According to DFT-r2SCAN, TiMoIrO$_9$ (space group P4mm) has an average DOS within approximately ±0.4 eV of the Fermi level of 0.280 states/eV per atom and a max. atomic spin moment m$_s$ of 0.567 μB.
According to r2SCAN+D3(BJ), P8S9 (space group R-3m) has a volume of 18.2 Å³ per atom.
According to AM05, MgBeHg$_2$Te$_4$ (space group P3m1) has a formation energy of -0.28 eV per atom.
According to rVV10, C$_{12}$H$_{14}$MnN$_4$O$_{14}$ (space group P$\bar{1}$) has a volume of 9.4 Å³ per atom. As measured, C12H14MnN4O14 (P-1) has a volume of 9.99 Å³/atom (297 K, diffraction).